| formula | symmetry | method | result | measured |
|---|---|---|---|---|
| trigonal KDy2CuO4 | P-3m1 | r²SCAN+U | maximum phonon frequency ω_max at the Gamma point (no NAC) 693 cm⁻¹; IR intensity ratio I_max/ΣI 68 %; integrated molar absorption coefficient of the strongest IR line 3103 km/mol per formula unit; total IR intensity per unit volume 36.41 km/mol per Å³; wavenumber of the most intense infrared absorption band 269 cm⁻¹ | - |
| orthorhombic NaCd12In | Ima2 | r2SCAN meta-GGA | maximum phonon frequency ω_max at the Gamma point (no NAC) 154 cm⁻¹; lowest optical phonon frequency 32 cm⁻¹; ν(Na) for oscillation in unison with its own images 52 cm⁻¹ | - |
| cubic BaNi2P8 | Fm-3m | r2SCAN meta-GGA | maximum phonon frequency ω_max at the Gamma point (no NAC) 516 cm⁻¹; lowest optical phonon frequency -288 cm⁻¹ | - |
| orthorhombic CoAl6 | Cmcm | r2SCAN meta-GGA | maximum phonon frequency ω_max at the Gamma point (no NAC) 460 cm⁻¹; lowest optical phonon frequency 73 cm⁻¹; root-mean-square vibrational frequency 263 cm⁻¹ | - |
| α-PdCl2 | Pnnm | r2SCAN meta-GGA | maximum phonon frequency ω_max at the Gamma point (no NAC) 328 cm⁻¹; IR intensity ratio I_max/ΣI 88 %; integrated molar absorption coefficient of the strongest IR line 188 km/mol per formula unit; total IR intensity per unit volume 2.91 km/mol per Å³; wavenumber of the most intense infrared absorption band 322 cm⁻¹ | - |
| alpha-Bi2O2(SeO3) | Aem2 | r²SCAN+rVV10 | maximum phonon frequency ω_max at the Gamma point (no NAC) 817 cm⁻¹; phonon frequency ω of the strongest Raman-active mode with 700 < ω < 1400 cm⁻¹ 817 cm⁻¹; differential Raman cross-section per unit volume of the most intense peak between 700 and 1400 cm⁻¹ 330.6 10⁻⁹ per cm and steradian; area of the most intense Raman band in the 700–1400 cm⁻¹ range as a percentage of the full-spectrum area 14 %; total Raman scattering efficiency in the 700–1400 cm⁻¹ range (excluding LO modes) 413.2 10⁻⁹ per cm and steradian | - |
| rhombohedral CsZnScS3 | R3m | r²SCAN+rVV10 | maximum phonon frequency ω_max at the Gamma point (no NAC) 379 cm⁻¹; wavenumber of the most intense infrared absorption band 230 cm⁻¹; IR intensity ratio I_max/ΣI 60 %; integrated molar absorption coefficient of the strongest IR line 1583 km/mol per formula unit; total IR intensity per unit volume 18.81 km/mol per Å³ | - |
| cubic Y2Mn2O7 | Fd-3m | r²SCAN+U | maximum phonon frequency ω_max at the Gamma point (no NAC) 701 cm⁻¹; IR intensity ratio I_max/ΣI 69 %; integrated molar absorption coefficient of the strongest IR line 8911 km/mol per formula unit; total IR intensity per unit volume 105.65 km/mol per Å³; wavenumber of the most intense infrared absorption band 451 cm⁻¹ | highest zone-centre phonon = 591 cm⁻¹ (powder, Raman) |